With GGA-PBEsol, we obtain for the (11-20) PtSeTe surface (P3m1) (film thickness 7.8 Å) a work function of 5.05 eV.

With GGA-PBE, we obtain for the (110) surface of VPdNi (Imm2) (8.6 Å film) a work function of 4.85 eV.

Calculations on the (110) Pt surface (Fm-3m) (film thickness 15.2 Å) with r2SCAN+rVV10 yield a work function of 5.42 eV. Experimentally, the (110) surface of Pt (Fm-3m) has a work function of 5.35 eV (fcc, (110) face).

With vdW-DF-C09, we obtain for the (100) ZrCuSn2 surface (P4/nmm) (film thickness 8.3 Å) a work function of 4.13 eV.

Calculations on the (010) HfZr2CN2 surface (Imm2) (film thickness 9.1 Å) with GGA-PBE yield a work function of 2.56 eV.

With GGA-PBE, we obtain for the (101) TiMo5 surface (P4/mmm) (film thickness 12.0 Å) a work function of 3.75 eV.

Calculations on the (11-20) Li2CdSiGe2 surface (R3m) (film thickness 6.5 Å) with GGA-PBE yield a work function of 3.98 eV.

With r²SCAN, we obtain for the (10-10) eta-MgZn2 surface (P63/mmc) (film thickness 4.5 Å) (remark: doubtful) a work function of 3.80 eV.

With GGA-PBEsol, we obtain for a (100) slab of lautite (CuAsS) (Pnma) (film thickness 16.9 Å) a work function of 4.33 eV.

With r²SCAN, we obtain for the (11-20) surface of CaMn2P2 (P-3m1) (7.5 Å film) (remark: doubtful) a work function of 3.55 eV.

Calculations on the (10-10) FeCo2Si6 surface (P-3m1) (film thickness 13.0 Å) with GGA-PBEsol (remark: doubtful) yield a work function of 4.81 eV.

With GGA-PBEsol, we obtain for the (11-20) LaCu2 surface (P6/mmm) (film thickness 6.4 Å) a work function of 3.40 eV.

With GGA-PBEsol, we obtain for the (110) CsCl-type IrAl surface (film thickness 8.5 Å) a work function of 5.16 eV.

With GGA-PBEsol, we obtain for the (111) Fe surface (Fm-3m) (film thickness 21.6 Å) (remark: doubtful) a work function of 5.31 eV. In the lab, Fe (Im-3m) shows a work function of 4.3 eV (single crystal, (111) face).

Calculations on the (110) YAlSi surface (Cmcm) (film thickness 14.8 Å) with WC yield a work function of 3.73 eV.

Calculations on a (100)-cut slab of VO2 (thickness ~9 Å, Se replacing the outermost O atoms) with GGA-PBE yield a work function of 5.19 eV.

Calculations on the (10-10) surface of TaN (P-62m) (16.4 Å film) with GGA-PBEsol yield a work function of 4.44 eV. Experiment gives TaN (phase not stated) a work function of 4.3 eV (film, approximate, gate metal).

Calculations on the (100) PdAg3 surface (I4/mmm) (film thickness 6.2 Å) with GGA-PBE yield a work function of 4.39 eV.

With LDA, we obtain for the (11-20) HfC surface (P63mc) (film thickness 3.8 Å) a work function of 3.59 eV. Experimentally, HfC (Fm-3m) has a work function of 4 eV.

With PBE+D3, we obtain for a freestanding sheet of La2PI2 (P-3m1) (3-layer stack) a work function of 4.30 eV.

With optB88-vdW, we obtain for the (001) ordered Zr0.2Ti0.8N surface (Immm) (film thickness 22.8 Å) a work function of 2.90 eV.

Calculations on the (010) VTaNbC3 surface (Imm2) (film thickness 8.7 Å) with GGA-PBEsol yield a work function of 3.86 eV.

With optB88-vdW, we obtain for the (110) full-Heusler TiRu2Al surface (film thickness 4.3 Å) a work function of 4.54 eV.

With PBEsol+D3, we obtain for a (110) film of BeAlB (about 9 Å thick) a work function of 4.60 eV.

With MS2, we obtain for the (10-10) surface of C14 ZrAl2 (P63/mmc) (9.2 Å film) a work function of 3.76 eV.

Calculations on the (110) B2 NiAl surface (film thickness 16.2 Å) with GGA-PBEsol yield a work function of 4.84 eV. In the lab, it shows a work function of 4.81 eV (CsCl structure (B2), (110) face, photoemission low-energy cutoff).

With GGA-PBEsol, we obtain for the (100) Hf5C2N3 surface (R-3m) (film thickness 5.6 Å) a work function of 4.63 eV.

With RPBE+D3, we obtain for a freestanding sheet of ordered Sn0.5Si0.5Se2 (remark: doubtful) a work function of 5.34 eV.

Calculations on the (100) Sr2CuO3 surface (Immm) (film thickness 7.1 Å) with BLYP yield a work function of 0.92 eV.

Calculations on the (101) Ni2B surface (I4/mcm) (film thickness 8.0 Å) with vdW-DF-cx yield a work function of 5.02 eV.

With GGA-PBE, we obtain for the (010) NiCuAl surface (Cm) (film thickness 8.2 Å) a work function of 4.26 eV.

Calculations on a (001) film of MgPt2Al (about 10 Å thick (on the ordered crystal's own axes), with Ag for the outermost Mg) with optB88-vdW yield a work function of 4.80 eV.